Computed values

With vdW-DF2, we obtain for the lead tin mercury sulfide Pb3Sn2HgS6 [No. 12] an atomic volume of 28.5 Å3/atom.
Calculations on Zr2NiGa intermetallic [No. 123] with MACE-MPA-0 (machine-learned potential) yield an elastic stiffness constant C44 of 35.84 GPa, a ν_VRH of 0.378, a polycrystalline longitudinal sound velocity of 4.492 km/s, an isotropic aggregate V_S of 1.988 km/s and a Debye temperature derived from elastic moduli of 256.2 K.
With DFT (r2SCAN), we obtain for the iron nickel boride Fe2NiB [No. 82] (under uniaxial strain of +1.5% in the [100] direction) a magnetic moment per atom of 1.38 μB/atom.
Calculations on Ag5Se2Cl [No. 12] (+2.4% equibiaxial strain in (001), other strain components zero) with PET-OMat-S (machine-learned potential) yield an energy difference ΔE with respect to the unstrained lattice of 7.333 meV/atom and an average in-plane stress (tensile positive) of 2.062 GPa.
Calculations on Cs3MoO3H3 [No. 146] with WC yield a theoretical electronic band gap of 2.80 eV.
As measured, ZnO (adamantine, P63mc) has a band gap of 3.3 eV (300 K). With WC, we obtain for ZnO [P3m1] a theoretical minimum direct band gap of 0.660 eV.
Calculations on the tantalum molybdenum nitride TaMoN2 [No. 25] (Pmm2 atomic arrangement with 50% mixed pairs) with HISS yield a theoretical electronic band gap of 0.00 eV.
With LC-ωPBE, we obtain for Ba3La4O9 [R3] a theoretical minimum direct band gap of 9.597 eV.
With DFT (r2SCAN), we obtain for the hafnium niobium cobalt silicide HfNbCoSi2 [No. 12] (under biaxial strain of -1.5% in the (010) plane) an atomic volume of 14.5 Å3/atom.
With DFT (r2SCAN), we obtain for IrNi3Ag6Al2 intermetallic [No. 156] (using the IrNi3Cu6Al2 cell parameters) a DOS near E_F (about ±0.4 eV) of 0.402 states/eV per atom.
With DFT (r2SCAN), we obtain for Sr2Pd2Al intermetallic [No. 43] (under biaxial strain of -1% in the (001) plane) a DOS near E_F (about ±0.2 eV) of 0.514 states/eV per atom, an energy difference ΔE with respect to the unstrained lattice of 1.587 meV/atom and an average in-plane stress (tensile positive) of -0.990 GPa.
Calculations on NbWMo6 intermetallic [No. 123] with DFT (r2SCAN) yield an atomic volume of 16.0 Å3/atom.
Calculations on UNCl [P4/nmm] with LDA+U yield a magnetic moment per atom of 0.67 μB/atom.
Measurements on Y2Fe17 (R-3m) find an ordered moment of 1.87 μB (for Fe, 10 K, neutron powder diffraction). With DFT (r2SCAN), we obtain for Y2Fe17 intermetallic [No. 166] a DOS near E_F (about ±0.4 eV) of 0.588 states/eV per atom, a spin polarisation of the electronic states near the Fermi level of -41.32 % and a largest single-site spin moment (m_max) of 2.706 μB.
With DFT (r2SCAN), we obtain for the gallium lutetium oxide GaLuO3 [No. 10] an atomic volume of 19.0 Å3/atom.
With rev-vdW-DF2, we obtain for dicyanogen (C2N2) [No. 61] (under biaxial strain of -2% in the (001) plane) a theoretical electronic band gap of 4.53 eV.
Calculations on MnPt4Pd3 intermetallic [No. 139] with r2SCAN-L yield an atomic volume of 15.3 Å3/atom.
With HSE06+D3, we obtain for In6TeSe2S3 [P3m1] a strong-absorption onset (α = 10 μm⁻¹) of 3.241 eV, a R(589 nm) of 21.83 %, a n(589 nm) of 2.751, an optical extinction coefficient at a wavelength of 589 nm of 0.085, a n(193 nm) of 1.731 and an optical extinction coefficient at a wavelength of 193 nm of 2.208.
Calculations on D023 MnPd3 [No. 139] (under biaxial strain of -3% in the (001) plane) with PBEsol+DMFT yield a maximum PM-phase persistent d-shell moment of 4.067 μB and a maximum equal-time d-shell moment of 4.147 μB.
Calculations on the potassium silver oxide KAgO2 [No. 63] with GW (G0W0 from HSE06) yield a theoretical minimum direct band gap of 4.096 eV.
With hybrid DFT (HSE06), we obtain for FePt3Cd2 intermetallic [No. 123] a formation enthalpy of -0.50 eV atom⁻¹.
With WC, we obtain for the zirconium palladium silicide Zr2PdSi2 [No. 71] (remark: doubtful: the average over energy may be far from the value at the Fermi level itself, and can even change the other way) a DOS near E_F (about ±0.2 eV) of 0.636 states/eV per atom.
With DFT (r2SCAN), we obtain for In4SiO8 [No. 12] (P = 8 GPa) a theoretical electronic band gap of 1.96 eV.
Calculations on BaZn2Si [Cmcm] with r2SCAN+SOC yield an atomic volume of 22.9 Å3/atom.
Calculations on the barium antimonide BaSb [No. 12] with DFT (PBEsol) yield a DOS near E_F (about ±0.2 eV) of 0.261 states/eV per atom, a Fermi-surface average of v_F of 2.770 10⁵ m/s, a Hill shear modulus of 15.56 GPa, a Young's modulus (Voigt–Reuss–Hill average) of 40.07 GPa, a ΔE (vs. P-62m phase) of 26.52 meV/atom and a ν_VRH of 0.287.
Calculations on C10H6Ga2F4N4 [No. 12] (under uniaxial strain of +3% in the [001] direction) with r2SCAN+rVV10 yield an atomic volume of 11.6 Å3/atom.
With HLE16, we obtain for the scandium indium gallium nitride Sc3In2Ga2N7 [No. 160] an electron effective mass of 0.65 m₀.
Calculations on SnSi3O8 [No. 71] (under uniaxial strain of -1.5% in the [100] direction) with DFT (PBEsol) yield an atomic volume of 8.9 Å3/atom.
Calculations on SnSiP2 [I-42d] (on the lattice of ZnSiP2) with optB88-vdW yield a DOS near E_F (about ±0.2 eV) of 0.534 states/eV per atom.
With DFT (PBEsol), we obtain for the barium bismuth sulfide Ba6Bi3S2 [No. 139] (remark: without LO-TO splitting) a top zone-centre optical mode of 228 cm^-1.
With DFT (PBEsol), we obtain for Ru6In5P [Immm] an atomic volume of 15.5 Å3/atom.
With hybrid DFT (HSE06), we obtain for NiB4 [R-3m] a formation enthalpy of -0.04 eV atom⁻¹.